[PBE+D3(BJ)] GaTaCl8 (gallium tantalum chloride) (space group P2, No. 3): crystal density = 3.213 g/cm³, mean distance to the closest neighbouring atom = 2.253 Å, lattice parameter a = 5.704 Å, lattice constant b = 8.041 Å, c lattice constant = 6.033 Å, conventional-cell β = 93.72 °
[r2SCAN] B1 NaI: crystal density = 3.710 g/cm³, mean distance to the closest neighbouring atom = 3.225 Å, lattice parameter a = 6.450 Å, mean distance between the iodine site and the 6 closest atoms = 3.225 Å; vs measured: density 3.67 g/cm³, a = 6.46 Å (rock-salt (B1), 298 K)
[PBE] wurtzite AlAs (space group P63mc): crystal density = 3.587 g/cm³, mean distance to the closest neighbouring atom = 2.481 Å, lattice parameter a = 4.047 Å, c lattice constant = 6.651 Å, mean distance between the aluminum site and the 4 closest atoms = 2.484 Å; vs measured: AlAs (F-43m): density 3.7 g/cm³
[PBE] CdZrCSe (space group P3m1, No. 156): crystal density = 5.224 g/cm³, mean distance to the closest neighbouring atom = 2.236 Å, lattice parameter a = 4.041 Å, c lattice constant = 6.621 Å, mean distance between the cadmium site and the 3 closest atoms = 2.357 Å
[PBE] PbAl2HfO6 (lead aluminum hafnium oxide) (space group Imm2, No. 44): crystal density = 8.209 g/cm³, mean distance to the closest neighbouring atom = 1.980 Å, lattice parameter a = 5.449 Å, lattice constant b = 7.524 Å, c lattice constant = 5.286 Å, mean distance between the lead site and the 5 closest atoms = 2.517 Å
[PBE] TiMoN2 (titanium molybdenum nitride) (space group P-6m2, No. 187): crystal density = 7.178 g/cm³, mean distance to the closest neighbouring atom = 2.143 Å, lattice parameter a = 2.872 Å, c lattice constant = 22.26 Å
[PBEsol] SrMg2F6 (space group P-3m1): crystal density = 3.846 g/cm³, mean distance to the closest neighbouring atom = 2.112 Å, lattice parameter a = 3.776 Å, c lattice constant = 8.750 Å, mean distance between the magnesium site and the 8 closest atoms = 2.205 Å
[PBE] KCuO (potassium copper oxide) (space group F-43m, No. 216): crystal density = 3.922 g/cm³, mean distance to the closest neighbouring atom = 2.536 Å, lattice parameter a = 5.857 Å, mean distance between the copper site and the 4 closest atoms = 2.536 Å; vs measured: KCuO (KAgO type, I-4m2): density 3.32 g/cm³ (X-ray density)
[PBE] AgTaO3 (silver tantalum oxide) (space group Cmcm, No. 63): crystal density = 6.287 g/cm³, mean distance to the closest neighbouring atom = 1.970 Å, lattice parameter a = 7.538 Å, lattice constant b = 8.352 Å, c lattice constant = 5.652 Å, mean distance between the silver site and the 4 closest atoms = 2.382 Å; vs measured: AgTaO3 (perovskite type): density 9.244 g/cm³ (X-ray cell volume)
[PBE] δ-VN: crystal density = 6.124 g/cm³, mean distance to the closest neighbouring atom = 2.065 Å, lattice parameter a = 4.130 Å, mean distance between the vanadium site and the 6 closest atoms = 2.065 Å; vs measured: density 6.18 g/cm³ (fcc, from lattice parameter), a = 4.14 Å (cF8)
[PBEsol] intermetallic VMn (space group Pm-3m, No. 221): crystal density = 7.702 g/cm³, mean distance to the closest neighbouring atom = 2.457 Å, lattice parameter a = 2.837 Å, mean distance between the manganese site and the 8 closest atoms = 2.457 Å; vs measured: a = 2.9 Å (diffraction)
[PBE+D3(BJ)] AlB3As4 (space group Imm2, No. 44): crystal density = 3.902 g/cm³, mean distance to the closest neighbouring atom = 2.012 Å, lattice parameter a = 3.517 Å, lattice constant b = 13.87 Å, c lattice constant = 6.266 Å, average distance from the As site to its first coordination shell = 2.014 Å